Simulation summary

formula & space group & functional & remark & result & experiment \\
\hline
Ni₄Sb₂Sr & R3̄m, #166 & r2SCAN meta-GGA & - & incompressibility 94 GPa & - \\
Al₃Pd₅ & Pbam, #55 & r2SCAN meta-GGA & - & ρλ along the worst axis 20.7 ×10⁻¹⁶ Ω m² & - \\
CrLa₃Mn₃O₁₂Sr & R3, #146 & r²SCAN+U & - & electric field gradient V_zz at Sr 3.95 ×10²¹ V/m²; asymmetry parameter η of the Sr EFG tensor 0.00; modulus of the strontium nuclear quadrupole coupling e²Qq/h 29.1 MHz; Sr NQR frequency ν_NQR (highest line) 4.85 MHz; electric field gradient V_zz at Cr 0.52 ×10²¹ V/m²; asymmetry parameter η of the Cr EFG tensor 0.00 & - \\
Cl₆HoInSn & P312, #149 & HSE06 hybrid DFT & 4f levels left out & theoretical E_gap 4.04 eV & - \\
CsGeS₄Tb & P2₁, #4 & HSE06 hybrid DFT & 4f levels left out & theoretical min. direct gap 3.61 eV & - \\
BaGe₂Pd & Cmcm, #63 & r2SCAN meta-GGA & - & theoretical E_gap 0.00 eV & - \\
Cs2LaAcO4 & P2/m & r2SCAN meta-GGA & - & electron DOS effective mass 0.61 m₀; N_c at room temperature 1.2e+19 cm^-3; splitting between the lowest and second-lowest conduction bands 0.15 eV; hole mass 1.3 m₀; valence band DOS mass 2.1 m₀; valence-band effective DOS at room temperature 7.5e+19 cm^-3 & - \\
AgInSe₄Si & I4̄, #82 & r²SCAN+rVV10 & - & Ag 4d orbital occupancy per atom 9.8; VBM-referenced center of mass of the occupied Ag 4d partial DOS -2.86 eV; In 5s orbital occupancy per atom 1.0; VBM-referenced center of mass of the occupied In 5s partial DOS -5.98 eV; In 5p orbital occupancy per atom 1.6; Si 3p orbital occupancy per atom 2.3 & - \\
In7GaP8 & F-43m & r²SCAN+rVV10 & - & average atomic basin volume of indium from Bader analysis 21.2 Å³; average atomic basin volume of gallium from Bader analysis 15.9 Å³; average atomic basin volume of phosphorus from Bader analysis 29.0 Å³ & - \\
Ba₆Br₃P₂Te & C2/m, #12 & r²SCAN+rVV10 & - & distance between the nearest barium and phosphorus atoms 3.13 Å; distance between the nearest barium and bromine atoms 3.34 Å; distance between the nearest barium and tellurium atoms 3.37 Å & - \\
FeMnTe₄ & P2/m, #10 & r²SCAN+rVV10 & - & Mn 3d orbital occupancy per atom 5.5; occupied Mn 3d band centre relative to E_F -3.44 eV; Fe 3d orbital occupancy per atom 6.6; occupied Fe 3d band centre relative to E_F -2.94 eV; Te 5s orbital occupancy per atom 1.9; occupied Te 5s band centre relative to E_F -11.44 eV & - \\
C₅H₇Br₃N₂ & P2₁/c, #14 & r²SCAN+rVV10 & - & mean atomic volume 12.6 Å³ per atom & volume 12.98 Å³/atom (150 K, diffraction) \\